First-principles data

Ti$_2$As in I4/mmm was studied in HSE06, where its calculated band gap equals 0.00 eV.
Within PBEsol, AgTaWMo in Cmm2 is found to have a mean atomic volume of 16.2 A^3/atom.
1T-PdSe$_2$ in P-3m1 was studied in BEEF-vdW, where its mean atomic volume equals 21.3 A^3/atom. In experiments on PdSe2 (Pbca), the volume is 21.20 Å³/atom (diffraction).
Within PBEsol+DMFT, NaNbO$_2$ in R3m is found to have a largest persistent d-electron local moment in the paramagnet of 0.048 Bohr magnetons and a max. instantaneous d moment of 1.509 Bohr magnetons.